crystal; space group; theory; calculated band gap [eV]; experimental value
FeRuTe4; P2/m, no. 10; HSE06 hybrid DFT; 1.03; -
CdSb2O6; P-31m, no. 162; DD-r2SCANH with spin-orbit coupling; 4.79; optical gap = 3.48 eV (at an unstated temperature, from a diffuse-reflectance Tauc plot, on a powder)
KWF7; R3; HSE06 hybrid DFT; 6.43; -
NaTl2Bi; P4_2/mmc, no. 131; r2SCAN meta-GGA; 0.00; -
(NH4)2B4O7·H2O; C2, no. 5; an optimally tuned hybrid; 7.63; -
Ti3NiBe3Al2; P-62m, no. 189; r2SCAN meta-GGA; 0.00; -
ScB2CO6; P-1, no. 2; HSE06 hybrid DFT; 4.73; -
LuCuS2; P2_1/c, no. 14; HSE06 hybrid DFT; 2.38; -
cadmium metaarsenate; P-31m, no. 162; HSE06 hybrid DFT; 4.20; -
RbLu2AuO4; P-3m1, no. 164; HSE06 hybrid DFT; 3.62; -
copper niobium sulfide; I222, no. 23; r2SCAN+rVV10; 1.46; -
Cu3Au2O6; C2, no. 5; HSE06 hybrid DFT; 1.75; -